GaAl4BN6 (P3m1) was studied in GGA-PBEsol, where its volume equals 9.9 Å³/atom.
Within GGA-PBE, Mn3SO6 (R3) is found to have a computed energy gap of 0.77 eV.
Se5S (P1) (+1% uniaxial strain along [001]) was studied in LDA, where its elastic strain energy equals 0.499 meV per atom and its σ_uniaxial (tensile > 0) equals 0.727 GPa.
Within PBEsol0, Al4As3Sb (R3m) is found to have a computed energy gap of 1.88 eV.
Within LDA, WS2 (R-3m) (remark: doubtful: it includes the strain energy of another functional's geometry) is found to have a formation energy from the elements of -0.73 eV/atom. When WS2 (hexagonal, P63/mmc) is measured, the formation enthalpy is -259.4 kJ/mol (298 K).
Within PET-OMat-S (machine-learned potential), Sn2Ge3Si3 (Cm) is found to have a bulk modulus B_0 of 57 GPa.
CdSnS2 (P4mm) was studied in r²SCAN+rVV10, where its formation energy from the elements equals -0.41 eV/atom.
Within mBJ, BaMnO3 (R3m) (+3% biaxial strain in the (0001) plane) is found to have a net spin moment of 0.20 Bohr magnetons per atom.
Within GGA-PBE, NbWO4 (Cmmm) (+1.5% uniaxial strain along [001]) is found to have a longest W bond length in the first coordination shell of 2.058 Å and an average transverse strain of -0.390 %.
Within HSE06@PBE, 2H β-GaSe (+3.38% shear strain between [1-100] and [0001]) is found to have a computed lowest direct bandgap of 1.588 eV. In experiments on unstrained GaSe (P63/mmc), the smallest direct gap is 1.97 eV (powder, diffuse reflectance).
Within r²SCAN, MnFeP2 (Pmc21) is found to have a net spin moment of 0.47 Bohr magnetons per atom.
Within PET-OMAD-S (machine-learned potential), TaNb2CuAl7 (Cm) is found to have a formation energy from the elements of -0.27 eV/atom.
Within RPBE, AgO (P42/mmc) is found to have an elastic-constant Debye temperature T_D of 177.8 K.
Within GGA-PBE, Hf3Si3N8 (R3) is found to have an a-axis length of 9.250 Å, a lattice constant c of 6.713 Å, a density of 7.328 g cm⁻³, an average nearest-neighbour interatomic distance of 1.808 Å, a shortest Hf–X distance (X in the first shell) of 1.969 Å and a longest Hf bond length in the first coordination shell of 2.212 Å.
Within LAK, rock salt SnS (Fm-3m) is found to have a computed lowest direct bandgap of 0.156 eV. Experiment gives SnS (orthorhombic alpha, Pnma) a smallest direct gap of 1.5 eV.
Within MACE-MPA-0 (machine-learned potential), PbCaSn2O6 (I-42m) (remark: without LO-TO splitting) is found to have a top zone-centre optical mode of 689 1/cm.